Task: estimate the HSE result for AuI₂ (space group P1̄).
Answer: calculated electronic band gap 0.49 eV

Task: estimate the DD-r2SCANH with spin-orbit coupling result for Sc2GeO5 (space group Amm2).
Answer: calculated electronic band gap 5.63 eV

Task: estimate the HSE result for Cl₂KO₄Sb₃ (space group Amm2).
Answer: calculated electronic band gap 2.99 eV

Task: estimate the HSE06+D3 result for I₃NaSn (space group Cmc2₁).
Answer: calculated electronic band gap 2.52 eV

Q: What does optB86b-vdW give for Cs₂Se₃ (space group Cmc2₁)?
A: The calculated electronic band gap is 0.68 eV.

When CdSiP2 (I-42d) is measured, the band gap is 2.2 eV.
Task: estimate the evGW0 result for CdSiP2 (space group I-42d).
Answer: calculated electronic band gap 2.19 eV

Q: What does HSE06+D3 give for Ag₂AlInSe₄ (space group I4̄)?
A: The calculated electronic band gap is 1.70 eV.

Task: estimate the HSE result for ZnAlON (space group Pmc21).
Answer: calculated electronic band gap 2.51 eV

Task: estimate the GGA-PBEsol result for Ca₂MgPd₂ (space group Immm).
Answer: calculated electronic band gap 0.00 eV

Task: estimate the HSE result for Al₄CuInS₈ (space group R3m).
Answer: calculated electronic band gap 2.02 eV

Q: What does HSE give for BiGdTe₃ (space group R3m)?
A: The calculated electronic band gap is 1.52 eV.

Q: What does r²SCAN give for Na₃Sn₂ (space group R3̄m)?
A: The calculated electronic band gap is 0.00 eV.

In experiments on SrSnO3 (Pnma), the optical gap is 4.06 eV (perovskite).
Q: What does an optimally tuned hybrid with spin-orbit coupling give for orthorhombic strontium stannate (space group Pnma)?
A: The calculated electronic band gap is 4.27 eV.

Task: estimate the GGA-PBEsol result for Ga₄Zr₅ (space group P6₃/mcm).
Answer: calculated electronic band gap 0.00 eV

Task: estimate the HSE result for As₃FMg₅O₁₂ (space group P6₃/m).
Answer: calculated electronic band gap 5.62 eV

Task: estimate the HSE result for BiFeO₆SrTi (space group R3).
Answer: calculated electronic band gap 3.67 eV

Task: estimate the HSE result for SSiTe (space group Pbcm).
Answer: calculated electronic band gap 1.96 eV

Q: What does HSE give for magnesium sulfite (space group R3̄)?
A: The calculated electronic band gap is 6.44 eV.

Q: What does TASK give for BF₂KO₃Zn₂ (space group R32)?
A: The calculated electronic band gap is 5.69 eV.

Task: estimate the G0W0 with spin-orbit coupling result for La3ScO6 (space group R-3).
Answer: calculated electronic band gap 6.48 eV

Q: What does HSE give for CuInSiTe₄ (space group I4̄)?
A: The calculated electronic band gap is 1.54 eV.

Task: estimate the HSE result for lisiguangite (BiCuPtS₃).
Answer: calculated electronic band gap 1.27 eV

Experimentally, O5Pb2W (C2/m) has an optical gap of 3.9 eV (at an unstated temperature, by ultraviolet and visible reflectance, on a powder).
Q: What does HSE give for O₅Pb₂W (space group C2/m)?
A: The calculated electronic band gap is 4.21 eV.

Task: estimate the HSE result for GaGeO₃ (space group P3̄1m).
Answer: calculated electronic band gap 3.93 eV